{"compound": "orthorhombic Mo2IrNi", "space_group": "Pmm2", "method": "r2SCAN+SOC", "volume [A^3/atom]": 13.9}
{"compound": "SrScPt2Zn", "space_group": "F222", "method": "DFT-PBEsol", "volume [A^3/atom]": 20.7}
{"compound": "Ti3MoNi2", "space_group": "P4/mmm", "method": "DFT (r2SCAN)", "volume [A^3/atom]": 14.2}
{"compound": "perovskite KZnF3", "space_group": "Pm-3m", "system": "-1.5% biaxial strain in the (001) plane", "method": "DFT-PBEsol", "volume [A^3/atom]": 13.0, "experimental value": "unstrained KZnF3 (Pm-3m): volume = 13.29 Å³/atom (diffraction)"}
{"compound": "monoclinic MgV2O6", "space_group": "C2/m", "method": "PET-MAD-S 1.6 (machine-learned potential)", "remark": "doubtful: the cells may differ in a second way, such as a distortion that only some of them made, so their differences needn't come from the stated change", "volume [A^3/atom]": 13.2, "experimental value": "volume = 11.28 Å³/atom (diffraction)"}
{"compound": "orthorhombic ZrCoZn", "space_group": "Cmcm", "system": "-1.6% uniaxial strain along [001]", "method": "DFT (r2SCAN)", "volume [A^3/atom]": 15.1}
{"compound": "tetragonal AgCuHgSnS4", "space_group": "I-4", "method": "hybrid DFT (HSE06)", "volume [A^3/atom]": 23.2}
{"compound": "tetragonal ordered Cd0.75Zn0.25Te", "space_group": "P-4m2", "method": "BLYP", "volume [A^3/atom]": 37.4}
{"compound": "monoclinic NaSr2AcTe3Se", "space_group": "Pm", "method": "DFT (LDA)", "volume [A^3/atom]": 33.1}
{"compound": "monoclinic AlAu", "space_group": "Cm", "method": "DFT-PBEsol", "volume [A^3/atom]": 16.4}
{"compound": "Mg2PbSiAs4", "space_group": "I-4", "method": "CAM-B3LYP", "volume [A^3/atom]": 26.0}
{"compound": "PtCd3", "space_group": "Pmmm", "method": "DFT (r2SCAN)", "volume [A^3/atom]": 18.7}
{"compound": "trigonal ordered Mg0.75Zn0.25O", "space_group": "P3m1", "method": "mBEEF", "volume [A^3/atom]": 11.9}
{"compound": "monoclinic CdMgZnSSe2", "space_group": "Cc", "system": "-0.75% uniaxial strain along [010]", "method": "DFT (r2SCAN)", "volume [A^3/atom]": 24.6}
{"compound": "trigonal Hg2ZnSSe2", "space_group": "P3m1", "method": "DFT-PBEsol", "volume [A^3/atom]": 25.4}
{"compound": "SrCaAg2", "space_group": "Fm-3m", "method": "DFT-PBEsol", "volume [A^3/atom]": 26.3}
{"compound": "tetragonal ordered HgCuAs0.75P0.25", "space_group": "I4mm", "method": "HISS", "volume [A^3/atom]": 18.0}
{"compound": "monoclinic MgPSe2Br", "space_group": "C2/m", "method": "DFT (r2SCAN)", "volume [A^3/atom]": 25.4}
{"compound": "LaRhAs", "space_group": "I41md", "system": "-1.5% biaxial strain in the (001) plane", "method": "r2SCAN+SOC", "volume [A^3/atom]": 21.8, "experimental value": "unstrained LaRhAs (I41md): volume = 21.84 Å³/atom (diffraction)"}
{"compound": "BaB2ZrS3O3", "space_group": "P1", "method": "WC", "volume [A^3/atom]": 17.3}
{"compound": "tetragonal InGa2P2As", "space_group": "I-4m2", "system": "at 2 GPa", "method": "DFT (r2SCAN)", "volume [A^3/atom]": 22.3}
{"compound": "orthorhombic AgCu2PS4", "space_group": "Pmn21", "method": "PET-MAD-S 1.6+D3(BJ) (machine-learned potential)", "volume [A^3/atom]": 18.1}
{"compound": "orthorhombic ordered Mg0.5Zn0.5O", "space_group": "Cmmm", "system": "at 1.5 GPa", "method": "rigid-ion Morse (force field)", "volume [A^3/atom]": 12.2}
{"compound": "trigonal Mg2CdO3", "space_group": "P-3m1", "method": "SevenNet-0+D3(BJ) (machine-learned potential)", "volume [A^3/atom]": 10.7}